Simulation summary

Compound & Symmetry & System & Theory & Atomic volume [Å³/atom] & lab value \\
\hline
Hf$_{4}$AlP (hafnium aluminum phosphide) & I422 & - & r2SCAN+D3(BJ) & 18 & - \\
Sr$_{2}$CdO$_{3}$ (strontium cadmium oxide) & Imm2 & +1.6% biaxial strain in the (001) plane & PBEsol & 16 & - \\
Zr4Zn3In & P4/mmm & - & SevenNet-0 (machine-learned potential) & 20 & - \\
ScGaCO & R$\bar{3}$m & - & SevenNet-0 (machine-learned potential) & 12 & - \\
Ga3AlP3Sb & R3m & - & HISS+SOC & 22 & - \\
BaPtSnSi2 & I4mm & - & HSE12s & 22 & - \\
strontia & P6$_{3}$/mmc & - & r2SCAN & 20 & SrO (Fm-3m): volume = 14.99 Å³/atom (diffraction) \\
AlB$_{3}$SbAs$_{3}$ & Pm & - & HSE06 & 17 & - \\
half-Heusler ScPtSb & F$\bar{4}$3m & - & LDA & 20 & - \\
Z-phase TaCrN & - & -0.5% biaxial strain in the (100) plane & r2SCAN+SOC & 11 & - \\
oxygen & P4$_{2}$/mnm & - & LDA & 12 & - \\
K4Cu4SeS3 & Imm2 & +2.4% biaxial strain in the (010) plane & PBEsol & 22 & - \\
MgLa2GeO6 & R-3 & at 20 GPa & PET-OMAD-S (machine-learned potential) & 11 & - \\
InAgSSe & R$\bar{3}$m & - & r2SCAN & 23 & - \\
intermetallic Ag$_{2}$Zn & I4/mmm & -1.2% biaxial strain in the (100) plane & HSE06 & 17 & - \\
CsRb$_{2}$InBr$_{3}$Cl & Pm & +1.6% biaxial strain in the (001) plane & SevenNet-l3i5 (machine-learned potential) & 43 & - \\
ZrNi$_{2}$Si$_{2}$ (zirconium nickel silicide) & I4/mmm & -1.2% biaxial strain in the (001) plane & r2SCAN+SOC & 13 & unstrained ZrNi2Si2 (I4/mmm): volume = 13.61 Å³/atom (diffraction) \\
SrAgO2 & P4/mmm & -0.8% uniaxial strain along [001] & SevenNet-l3i5 (machine-learned potential) & 15 & - \\
ordered Sn$_{0.4}$Si$_{0.6}$ & Imm2 & at 4.5 GPa & r2SCAN & 24 & - \\
Mg$_{2}$CuAlSe$_{4}$ (magnesium copper aluminum selenide) & I$\bar{4}$2m & +3% biaxial strain in the (100) plane & r2SCAN+D4+SOC & 24 & - \\
intermetallic MgIrCu$_{2}$ & P4/mmm & - & PET-OMat-S (machine-learned potential) & 14 & - \\
Zr$_{2}$Ta$_{2}$C$_{3}$Si & Imm2 & - & PET-MAD-S 1.6 (machine-learned potential) & 13 & - \\
Zn$_{2}$HgO$_{3}$ (zinc mercury oxide) & R$\bar{3}$m & - & SevenNet-0 (machine-learned potential) & 13 & - \\
intermetallic HfCdZn & P4/nmm & - & PBEsol & 19 & - \\
NbWAu2 & Pmmm & - & PBEsol & 16 & - \\
intermetallic Ni$_{2}$In$_{3}$ & P$\bar{3}$m1 & +0.8% uniaxial strain along [11-20] & LDA & 17 & unstrained Ni2In3 (P-3m1): volume = 17.65 Å³/atom (diffraction) \\
2H-WSe2 & P63/mmc & - & LDA & 20 & volume = 20.15 Å³/atom (diffraction) \\
FrCsAg$_{2}$Te$_{2}$ (francium cesium silver telluride) & P$\bar{3}$m1 & - & r2SCAN+SOC & 38 & - \\
stannite Cu$_{2}$HgSnS$_{4}$ & - & +1.5% biaxial strain in the (001) plane & HSE06 & 22 & - \\
Rb$_{3}$YI$_{6}$ (rubidium yttrium iodide) & R$\bar{3}$ & - & rMS-RPBEl & 58 & - \\
Cs$_{2}$PdH$_{2}$ (cesium palladium hydride) & I4/mmm & - & PBEsol & 25 & - \\
TlCdRhCl$_{6}$ (thallium cadmium rhodium chloride) & P312 & - & HSE06 & 29 & - \\